DFT results

crystal; space group; functional; remark; result; measured
barium chromate(VI); Pnma; vdW-DF3-opt2; -; "isotropic shear modulus 12.9 GPa; isotropic Young's modulus 36.0 GPa; isotropic Poisson's ratio 0.392; elastic constant C11 93.1 GPa; elastic constant C12 49.9 GPa; elastic constant C13 38.6 GPa"; -
kagome-staircase nickel orthovanadate; -; r²SCAN; -; "isotropic shear modulus 72.0 GPa; isotropic Young's modulus 186 GPa; isotropic Poisson's ratio 0.288; elastic constant C11 234 GPa; elastic constant C12 96.7 GPa; elastic constant C13 97.7 GPa"; -
gahnite (zinc aluminate); -; BEEF-vdW; -; "isotropic shear modulus 102 GPa; isotropic Young's modulus 259 GPa; isotropic Poisson's ratio 0.270; elastic constant C11 273 GPa; elastic constant C12 144 GPa; elastic constant C13 144 GPa"; shear modulus = 95.1 GPa (gahnite, Voigt-Reuss-Hill average, Brillouin scattering), Young's modulus = 282 GPa (polycrystal), C11 = 295 GPa (spinel, single crystal, 298 K, Brillouin scattering), C12 = 163 GPa (spinel, single crystal, 298 K, Brillouin scattering)
dimorphite (tetraarsenic trisulfide); -; MS2; -; "isotropic shear modulus 2.52 GPa; isotropic Young's modulus 6.38 GPa; isotropic Poisson's ratio 0.266; elastic constant C11 8.5 GPa; elastic constant C12 3.4 GPa; elastic constant C13 4.0 GPa"; -
caesium tetrachlorocuprate; Pnma; SCAN; -; "isotropic shear modulus 5.34 GPa; isotropic Young's modulus 14.3 GPa; isotropic Poisson's ratio 0.339; elastic constant C11 25.1 GPa; elastic constant C12 7.2 GPa; elastic constant C13 11.7 GPa"; -
D03 Fe3Ga; Fm-3m; optB86b-vdW; -; "isotropic shear modulus 59.2 GPa; isotropic Young's modulus 161 GPa; isotropic Poisson's ratio 0.357; elastic constant C11 204 GPa; elastic constant C12 178 GPa; elastic constant C13 178 GPa"; -
mullite-type Bi2Ga4O9; -; r²SCAN; -; "isotropic shear modulus 57.2 GPa; isotropic Poisson's ratio 0.264; elastic constant C11 138 GPa; elastic constant C12 74.4 GPa; elastic constant C13 59.5 GPa; elastic constant C33 223 GPa"; -
skutterudite CeRu4Sb12; -; LDA; -; "isotropic shear modulus 63.7 GPa; isotropic Young's modulus 161 GPa; isotropic Poisson's ratio 0.263; elastic constant C11 230 GPa; elastic constant C12 54.6 GPa; elastic constant C13 54.6 GPa"; C11 = 152 GPa (filled skutterudite, single crystal, 77 K, ultrasonic phase comparison)
L12 FeNi3; -; r2SCAN+rVV10; -; "isotropic shear modulus 109 GPa; isotropic Young's modulus 280 GPa; isotropic Poisson's ratio 0.286; elastic constant C11 306 GPa; elastic constant C12 174 GPa; elastic constant C13 174 GPa"; C11 = 246 GPa (298 K), C12 = 153.8 GPa (rectangular parallelepiped resonance)
jamesonite (Pb4FeSb6S14); -; BLYP; it relaxed far from the starting structure; "isotropic shear modulus 7.01 GPa; isotropic Young's modulus 17.2 GPa; isotropic Poisson's ratio 0.225; elastic constant C11 19.5 GPa; elastic constant C12 6.1 GPa; elastic constant C13 10.4 GPa"; -
barium zinc fluoride; Cmc21; HSE06; -; "isotropic shear modulus 25.6 GPa; isotropic Young's modulus 67.4 GPa; isotropic Poisson's ratio 0.315; elastic constant C11 131 GPa; elastic constant C12 42.7 GPa; elastic constant C13 65.8 GPa"; -
chalcopyrite-type zinc germanium diphosphide; -; HSEsol; -; "isotropic shear modulus 55.7 GPa; isotropic Young's modulus 138 GPa; isotropic Poisson's ratio 0.242; elastic constant C11 141 GPa; elastic constant C12 62.0 GPa; elastic constant C13 64.6 GPa"; -
B1 columbium carbide; -; r2SCANh; -; "isotropic shear modulus 225 GPa; isotropic Young's modulus 549 GPa; isotropic Poisson's ratio 0.217; elastic constant C11 710 GPa; elastic constant C12 130 GPa; elastic constant C13 130 GPa"; shear modulus = 198 GPa (room-temperature experiment of Brown et al. 1966), Young's modulus = 580 GPa, Poisson's ratio = 0.22 (experiment of Brown et al. 1966), C11 = 620 GPa (rock salt, single crystal), C12 = 200 GPa (rock salt, single crystal)
antifluorite diberyllium boride; Fm-3m; BEEF-vdW; -; "isotropic shear modulus 110 GPa; isotropic Young's modulus 265 GPa; isotropic Poisson's ratio 0.209; elastic constant C11 270 GPa; elastic constant C12 92.8 GPa; elastic constant C13 92.8 GPa"; shear modulus = 123 GPa (ceramic, ultrasonic velocity)
c-diindium trioxide; -; r2SCAN+rVV10; -; "isotropic shear modulus 64.3 GPa; isotropic Young's modulus 172 GPa; isotropic Poisson's ratio 0.335; elastic constant C11 257 GPa; elastic constant C12 132 GPa; elastic constant C13 132 GPa"; In2O3 (phase not stated): Young's modulus = 160.03 GPa (film, 298 K, crystallised by plasma bombardment at -800 V bias, on glass, 30 nm indentation depth, nanoindentation)
rock-salt YbSe; Fm-3m; r²SCAN; -; "isotropic shear modulus 43.9 GPa; isotropic Young's modulus 104 GPa; isotropic Poisson's ratio 0.190; elastic constant C11 147 GPa; elastic constant C12 10.7 GPa; elastic constant C13 10.7 GPa"; -